Calculated properties

- CaAg5In [I-4m2]: r²SCAN length of lattice vector a 7.172 Å, c-axis lattice parameter 5.494 Å, mass density 8.159 g cm⁻³, average nearest-neighbor distance ⟨dNN⟩ 2.818 Å
- SbGaAlAs3 [C222_1, no. 20]: HSE near-Fermi-level density of states (DOS, window half-width ≈ 0.4 eV) 0.190 states/eV per atom
- RuMo2 [Fd-3m, no. 227]: r²SCAN near-Fermi-level density of states (DOS, window half-width ≈ 0.4 eV) 0.688 states/eV per atom, maximum zone-centre vibrational frequency of the computational cell 369.9 cm^-1
- LiKO [Cmce, no. 64]: G0W0+BSE n_BSE(589 nm) 1.833
- ZrLaSbO6 [P312, no. 149]: r²SCAN+D3(BJ)-ATM average volume per atom 14 Å^3/atom
- SnGe3O8 [Immm, no. 71]: r²SCAN formation enthalpy -1.8 eV atom⁻¹
- Ga2CdSiO6 [P-3m1, no. 164]: r²SCAN (remark: doubtful: it includes the strain energy of another functional's geometry) formation enthalpy -1.8 eV atom⁻¹
- Cs2TeICl5 [I4mm, no. 107]: r²SCAN reciprocal of the direction-averaged inverse hole effective mass 1.571 m0
- delafossite copper gallium oxide [R-3m, no. 166], -0.8% uniaxial strain along [0001]: GGA-PBEsol strain-induced change in total energy 0.979 meV/atom, uniaxial normal stress (compression negative) -3.439 GPa
- GaMg7 [Fm-3m, no. 225]: r²SCAN-L formation enthalpy 0.0 eV atom⁻¹
- CuSnS2 [Pmna, no. 53]: GGA-PBEsol near-Fermi-level density of states (DOS, window half-width ≈ 0.2 eV) 0.497 states/eV per atom
- PtRhMoW [Pmmm, no. 47]: GGA-PBEsol average volume per atom 15 Å^3/atom
- CrNbN [P4/nmm, no. 129], +4.5% shear strain between [100] and [001]: GGA-PBEsol near-Fermi-level density of states (DOS, window half-width ≈ 0.2 eV) 0.382 states/eV per atom, strain-induced change in total energy 8.856 meV/atom, shear stress 5.739 GPa
- MgCdZnWO6 [R3]: r²SCAN+D3(BJ)-ATM static εr 23
- Co2RuV [P4/mmm, no. 123]: PBEsol+DMFT highest long-lived on-site d-electron moment in the paramagnetic (PM) phase 0.255 μB, instantaneous d-shell moment (maximum over sites) 1.831 μB, mass enhancement m*/m 1.411
- ZnMg2N2 [C2/m, no. 12]: PET-OMat-S (machine-learned potential) (remark: without LO-TO splitting) ω_max(Γ) 648 cm^-1
- AlW2HfN4 [P3m1, no. 156]: r²SCAN average volume per atom 12 Å^3/atom
- TeSe3O [P1, no. 1], +2% biaxial strain in the (010) plane, other dimensions held: GGA-PBEsol softest optical mode frequency at q = 0 (negative if unstable) 35.08 cm^-1
- stannite-type copper zinc silicon selenide: MS2 (remark: doubtful: it includes the strain energy of another functional's geometry) formation enthalpy -0.3 eV atom⁻¹
- Mo6Ta4TiZr [C2/m, no. 12], at 2.5 GPa: r²SCAN (remark: without LO-TO splitting) ω_max(Γ) 255 cm^-1
- GaIn3P4 [R3m, no. 160]: HLE17 calculated Eg^dir 0.856 eV [observed: In0.75Ga0.25P (P63mc): band gap = 1.6 eV (nanostructure, 10 K, photoluminescence assigned to band-to-band emission)]
- InPd5 [R32, no. 155]: r²SCAN mass density 11.46 g cm⁻³, average nearest-neighbor distance ⟨dNN⟩ 2.783 Å, length of lattice vector a 4.838 Å, c-axis lattice parameter 13.88 Å, average Pd-site bond length (12 nearest neighbors) 2.806 Å
- CuSi [Immm]: GGA-PBEsol (remark: without LO-TO splitting) ω_max(Γ) 417 cm^-1
- Pt3S4Te2 [C2/m]: MS-B86bl (remark: doubtful: it includes the strain energy of another functional's geometry) formation enthalpy -0.3 eV atom⁻¹